First-principles data

We ran LDA on AgCuAl6 (P4/mmm) and found that its average volume per atom is 15.2 Å³/atom.
When Cu2TlSe2 (I4/mmm) (-1.5% uniaxial strain along [100]) is calculated with PET-OMat-S (machine-learned potential), the average volume per atom is 21.4 Å³/atom.
We ran r2SCAN+D3(BJ) on LaMg2 (P6_3/mmc) (on the lattice of CaMg2) and found that its average DOS within approximately ±0.4 eV of the Fermi level is 0.954 states/eV per atom.
We ran PBEsol on Ga4AlNAs4 (I-4m2) and found that its calculated band gap is 0.17 eV.
When NaBaCeSbO6 (F-43m) is calculated with PBEsol, the average volume per atom is 14.8 Å³/atom.
When Ca3AsSb (Pm-3m) is calculated with PBE0@PBE, the calculated band gap is 1.63 eV.
We ran r2SCAN on TiSiC2 (P3m1) and found that its E_form is -0.30 eV per atom.
When zirconium silicon sulfide (ZrSiS) (P4/nmm) is calculated with r2SCAN, the average volume per atom is 17.1 Å³/atom. Measurements on it find a volume of 16.95 Å³/atom (diffraction).
When tetragonal perovskite BTO is calculated with PET-OMat-S (machine-learned potential), the lowest zone-centre optic mode frequency (negative when imaginary) is -143.4 cm-1.
We ran PET-OMAD-S (machine-learned potential) on Ti2PdZn (P4/mmm) (-1% biaxial strain in the (001) plane) (remark: doubtful: it relaxed to a cell whose proportions differ from the given one's by over 8%) and found that its lowest zone-centre optic mode frequency (negative when imaginary) is 128.1 cm-1.
When Zn2Al2O5 (P6_3/mmc) is calculated with SevenNet-l3i5 (machine-learned potential), the average volume per atom is 10.6 Å³/atom.
When GeSi2 (I-4m2) (-1% uniaxial strain along [001]) is calculated with PBEsol, the effective mass of electrons is 0.26 mₑ.
We ran PBE on lanthanum arsenide (LaAs) (F-43m) and found that its crystal density is 4.496 g/cc, its mean nearest-neighbor separation is 2.949 Å, its lattice parameter a is 6.811 Å and its shortest La–X distance (X any atom) is 2.949 Å.
We ran PET-OMAD-S (machine-learned potential) on ordered Zr0.75Ti0.25N (Imma) and found that its average volume per atom is 11.2 Å³/atom.
We ran PBE on SrAg2 (Imma) (+2% biaxial strain in the (001) plane) (remark: doubtful) and found that its energy difference ΔE with respect to the unstrained lattice is 3.432 meV/atom.
We ran r2SCAN on SrCaTi2O6 (Cmmm) (-1% biaxial strain in the (001) plane) and found that its calculated band gap is 2.33 eV.